Calculated properties

crystal  symmetry  method  result  experiment
CsCu5S3  Pmma  HSE06  computed direct gap E_g^dir 1.26 eV; computed E_g^SOC 1.24 eV  band gap = 1.41 eV (UV-vis diffuse reflectance)
In2AlP3  Imm2  HSE06  computed direct gap E_g^dir 2.12 eV  -
CaHfGeO5  C2/c  HSE06  computed direct gap E_g^dir 5.62 eV; computed E_g^SOC 5.61 eV  -
Ca1 O3 Zn2  Imm2  r²SCAN  computed direct gap E_g^dir 2.16 eV  -
rhombohedral BiAlO₃  -  HSE06  computed direct gap E_g^dir 4.08 eV  -
YScO3  Pnma  HSE06  computed direct gap E_g^dir 6.33 eV; computed E_g^SOC 6.33 eV  YScO3 (phase not stated): band gap = 5.8 eV (film, co-sputtered on Ge)
Cs2 Hg1 Se4 Sn1  I-42m  HSE06  computed direct gap E_g^dir 2.40 eV; computed E_g^SOC 2.26 eV  -
Mn1 Na2 O3  C2/m  HSE06  computed direct gap E_g^dir 3.94 eV; calculated density 4.01 g/cc; decomposition energy ΔE_d (compound minus competing phases) -24 meV/atom  -
Nb2 O4 Sr1  Pbcm  HSE06  computed direct gap E_g^dir 2.22 eV  -
Cl6 Cs2 Cu1 Mn1  I4/mmm  r2SCANh  computed direct gap E_g^dir 1.44 eV; calculated density 3.75 g/cc; decomposition energy ΔE_d (compound minus competing phases) 19 meV/atom  -
B3 O6 Sc1  C2  HSE06  computed direct gap E_g^dir 6.51 eV  -
Al2 Ca1 S2 Se2  Cccm  HSE06  computed direct gap E_g^dir 4.44 eV  -
Ga1 O3 Si1  P-31m  HSE06  computed direct gap E_g^dir 5.27 eV  -
alacranite (As₈S₉)  P2/c  HSE06  computed direct gap E_g^dir 2.40 eV  -
Ba1 Fe2 O4  Cmc2₁  HSE06  computed direct gap E_g^dir 4.69 eV  -
defect chalcopyrite CdGa₂S₄  -  HSE06  computed direct gap E_g^dir 3.37 eV  smallest direct gap = 3.25 eV (thiogallate, 300 K, forbidden transition, optical)
As1 Br6 Cs2 K1  Fm-3m  HSE06  computed direct gap E_g^dir 3.67 eV  -
Cu3 O4 Si1  Cmme  HSE06  computed direct gap E_g^dir 2.14 eV  -
Al2 O7 Si2  C2/c  r²SCAN  computed direct gap E_g^dir 6.09 eV  -
2H β-CuSCN  -  HSE06  computed direct gap E_g^dir 3.64 eV  CuSCN (rhombohedral beta-CuSCN, R3m): smallest direct gap = 3.84 eV (film, UV-vis absorption)
ordered ZnSe₀.₇₅S₀.₂₅  R3m  HSE06  computed direct gap E_g^dir 2.48 eV; computed E_g^SOC 2.34 eV  -
C1 F1 O2 Rb1  P2₁/m  HSE06  computed direct gap E_g^dir 7.08 eV  -
B2 Ba1 Hf1 O6  R-3c  HSE06  computed direct gap E_g^dir 6.59 eV  -
Nowotny–Juza LiZnAs  -  HSE06  computed direct gap E_g^dir 1.59 eV  band gap = 1.5 eV (direct)
stannite CuZn₂GaSe₄  -  HSE06  computed direct gap E_g^dir 1.76 eV; computed E_g^SOC 1.68 eV; calculated density 5.31 g/cc; decomposition energy ΔE_d (compound minus competing phases) 3 meV/atom  -
La4Si2O7Se3  I41/amd  HSE06  computed direct gap E_g^dir 3.39 eV; calculated density 5.75 g/cc; decomposition energy ΔE_d (compound minus competing phases) 0 meV/atom  density = 5.753 g/cm³ (tetragonal, calculated from X-ray cell)
F7 Hf1 Y1  P2₁  HSE06  computed direct gap E_g^dir 9.19 eV  -
S4 Sn1 Sr3  Cmmm  HSE06  computed direct gap E_g^dir 2.71 eV  -
popovite (Cu₅O₂(AsO₄)₂)  -  HSE06  computed direct gap E_g^dir 3.28 eV  -
ordered Ba₀.₇₅Sr₀.₂₅O  Amm2  HSE06  computed direct gap E_g^dir 3.52 eV  -
Bi2 F7 Tl1  P2₁/c  r2SCAN+rVV10  computed direct gap E_g^dir 4.61 eV  -
Li8 Sb2 Te1  Immm  HSE06  computed direct gap E_g^dir 1.43 eV; computed E_g^SOC 1.27 eV  -